* tetragonal NaLaPb2O6 (I-42m), in the NaLaSn2O6 lattice: rev-vdW-DF2 electron effective mass 0.20 m₀
* orthorhombic AgCdInSb2 (Cmc2_1), biaxially strained by +1% in the (001) plane: PBE electronic density of states near the Fermi level (within about 0.2 eV) 0.382 states/eV per atom, ΔE vs. the undeformed cell 1.172 meV atom⁻¹, average in-plane stress (tensile positive) 0.733 GPa
* tetragonal WMoSe6 (P4/mmm): PET-MAD-S 1.6 (machine-learned potential) mean atomic volume 29.3 Å^3/atom
* Ga3PO7 (R3m): HSE06@PBE calculated band gap 4.84 eV
* hexagonal InGaAl2N4 (P-6m2), under an applied pressure of 8 GPa: r2SCAN+D3(BJ)-ATM+SOC mean atomic volume 11.0 Å^3/atom
* orthorhombic Hf3SnO8 (C222): r2SCAN mean atomic volume 13.8 Å^3/atom
* monoclinic MgSn5O6 (Pm): HSE06@PBE calculated band gap 1.55 eV
* Sr2CrReO6 (Fm-3m), +3% biaxial strain in the (111) plane, other dimensions held: PBE (remark: doubtful) total magnetic moment per atom 0.10 μB per atom; vs experiment: Sr2CrReO6 (Fm-3m): saturation moment per atom = 0.129 μB (film, magnetometry)
* triclinic RbV3P5O19 (P1): r2SCAN largest on-site spin moment 1.030 μ_B
* orthorhombic TiGeSi (Fdd2), +0.5% uniaxial strain parallel to [010]: PBEsol longest center-to-vertex distance in the Si coordination polyhedron 2.812 Å, mean lateral strain ε_lat -0.080 %
* CdZnSSe (P3m1), +1% biaxial strain in the (0001) plane: Stillinger-Weber (force field) (remark: without LO-TO splitting) maximum zone-center phonon frequency (no LO-TO splitting) 418 cm^-1
* trigonal AlBN2 (P3m1), biaxially strained by +4.5% in the (0001) plane: PBE ΔE vs. the undeformed cell 48.44 meV atom⁻¹, average in-plane stress (tensile positive) 19.54 GPa
* trigonal WMoS3Te (P3m1): PBE+D3(BJ) length of lattice vector a 3.234 Å, unit-cell parameter c 12.46 Å, mass density 7.407 g cm⁻³, average nearest-neighbor distance 2.463 Å, shortest bond length from S to its first coordination sphere 2.407 Å, longest center-to-vertex distance in the S coordination polyhedron 2.420 Å
* monoclinic TaTiPd2Si4 (Pm), under an applied pressure of 5 GPa: r2SCAN electronic density of states near the Fermi level (within about 0.2 eV) 0.345 states/eV per atom
* CuAl2-type Zr2Ni, -4.5% [100] uniaxial strain, lateral dimensions fixed: PBE average nearest-neighbor distance 2.664 Å, shortest bond length from Zr to its first coordination sphere 2.688 Å, longest center-to-vertex distance in the Zr coordination polyhedron 3.427 Å
* orthorhombic Al3PAs2 (Cmc2_1): r2SCAN (remark: doubtful) electron effective mass 0.31 m₀
* monoclinic CdNiSi2O6 (C2/c): WC largest on-site spin moment 1.604 μ_B
* GeSb2Te4, sheet: HSE06@PBE (remark: doubtful) EA 4.70 eV
* marcasite-type FeSe2 (Pnnm): PBEsol mean atomic volume 15.9 Å^3/atom; vs experiment: volume = 16.52 Å³/atom (198 K, diffraction)
* rhombohedral Zn2HfSnO6 (R3), biaxially strained by -1% in the (0001) plane: PBEsol ΔE vs. the undeformed cell 2.403 meV atom⁻¹
* Mg2CdZn2O5 (R3m), +1% uniaxial strain along [11-20]: LDA hole conductivity effective mass (directional harmonic mean) 0.914 m₀
* trigonal Co2NiAg (P3m1), +0.5% uniaxial strain parallel to [0001]: PET-OMat-S (machine-learned potential) ΔE vs. the undeformed cell 0.218 meV atom⁻¹, uniaxial normal stress (compression negative) 1.094 GPa
* CoCrS2Br2, sheet: optB88-vdW enthalpy of formation -0.75 eV/atom
* MgAl2H8, sheet, +1.5% equibiaxial in-plane strain: HSE06 calculated band gap 5.84 eV